When monoclinic La₃YAu₄Ge₄ (lanthanum yttrium gold germanide) in C2/m is calculated with PET-OMAD-S (machine-learned potential), the formation energy from the elements is -0.9 eV per atom.

We ran r2SCAN-L on a Pd-on-Ge substitution (PdGe) in full-Heusler MnCo₂Ge (substitution level 1/8) (remark: doubtful: it includes the strain energy of another functional's geometry) and found that its substitutional energy is 2.0 eV.

We ran r2SCAN+SOC on a neutral Sc vacancy in LaScAl2 in Fm-3m (32-atom cell, from the pure elements) (remark: doubtful) and found that its defect formation enthalpy ΔHf is 2.1 eV.

We ran HISS on the (100) orthorhombic K₂TlPO₄ surface in Imm2 (thickness t = 5.7 Å) and found that its conduction band minimum below the vacuum level is 0.5 eV.

When the (110) cubic Ir-Rh-Zn-Al compound IrRhZnAl surface in F4̄3m (thickness t = 10.5 Å) is calculated with vdW-DF3-opt2 (remark: doubtful: it includes the strain energy of another functional's geometry), the surface energy σ is 2.3 J m-2.

We ran HSE12s on tetragonal Nb-In compound Nb₃In in P4/mmm (remark: doubtful) and found that its average Fermi velocity is 3.521 10⁵ m/s.

We ran DFT-HSE06 on the (010) orthorhombic Sr-Pd-Ni-Ga compound SrPdNiGa₅ surface in Imm2 (thickness t = 7.1 Å) and found that its electron work function is 3.8 eV.

When a neutral Zn vacancy defect (VZn) in monoclinic MgCd₂ZnSe₄ (magnesium cadmium zinc selenide) in Pm (32-atom supercell) is calculated with DFT-r2SCAN, the mean outward relaxation of the nearest neighbours around the defect is -0.008 angstrom and the maximum change in position of a host atom is 0.208 angstrom.

When the (110) tetragonal Mg-Hf-Ir compound MgHf₂Ir₃ surface in P4/mmm (thickness t = 4.4 Å) is calculated with DFT-PBEsol, the electron work function is 4.2 eV.

When orthorhombic Hf-Co-Zn compound HfCo₆Zn₅ in Cmmm is calculated with DFT-r2SCAN, the D(E) averaged from about 0.4 eV below to about 0.4 eV above EF is 0.946 states/eV per atom.

When a Cd-on-Al substitution (CdAl) in tetragonal Pd-Ga-Al compound PdGa₄Al in I4/mcm (25% Cd-doped) is calculated with DFT-r2SCAN (remark: doubtful), the D(E) averaged from about 0.4 eV below to about 0.4 eV above EF is 0.278 states/eV per atom.

We ran DFT-HSE06 on the (110) surface of antifluorite Mg2Ge in Fm-3m (6.7 Å film) and found that its computed Eg is 0.2 eV. In experiments on bulk Mg2Ge (Fm-3m), the band gap is 0.57 eV (optical indirect gap).